DFT results

formula	symmetry	case	lab value	functional	remark	result
KCuH2	C2/m	+2% uniaxial strain along [001]	-	PET-MAD-S 1.6+D3(BJ) (machine-learned potential)	-	volume 15.4 Å³/atom
α-Al4SiC4	-	-	volume 11.20 Å³/atom (298 K, diffraction)	PET-OMat-S (machine-learned potential)	-	volume 11.4 Å³/atom
Li2PbBr4	C2/m	-	-	DFT (r2SCAN)	-	volume 30.5 Å³/atom
trigonal Sn2Zn2SrBa	P-3m1, no. 164	-	-	hybrid DFT (HSE06)	-	energy of formation -0.59 eV/atom
β-ZrSi	-	+3% biaxial strain in the (010) plane	-	DFT (r2SCAN)	doubtful	mean Fermi velocity 4.061 10⁵ m/s
tetragonal Zr4GeSi	I422, no. 97	-	-	DFT (r2SCAN)	-	phonon-limited resistivity at 300 K 21.5 μΩ cm
trigonal Lu2SSeH2	P-3m1, no. 164	-	-	MACE-MPA-0+D3(BJ) (machine-learned potential)	-	lowest optical phonon at the zone centre (negative if imaginary) 77.73 cm⁻¹
rhombohedral RuSrBa2S6	R-3, no. 148	-	-	DFT (r2SCAN)	not the ground state	net moment 0.40 μB/atom
CdHg3O4	Pm	-	-	HSE06+D3(BJ)	-	volume 15.2 Å³/atom
orthorhombic Bi2SiO5	Cmc2_1, no. 36	-1% biaxial strain in the (100) plane	-	DFT (r2SCAN)	without LO-TO splitting	top optical phonon 1046 cm-1
tetragonal ZnPt6Mo	P4/mmm, no. 123	-	-	DFT (r2SCAN)	-	lowest optical phonon at the zone centre (negative if imaginary) 88.26 cm⁻¹
rhombohedral Sc3S2	R-3m, no. 166	-	-	PET-OMat-S (machine-learned potential)	-	energy of formation -1.50 eV/atom